At the DFT (PBEsol) level, 2H-CuGaO2 shows a cell volume per atom of 10.9 Å3/atom. Experimentally, CuGaO2 (R-3m) has a volume of 11.32 Å³/atom (diffraction).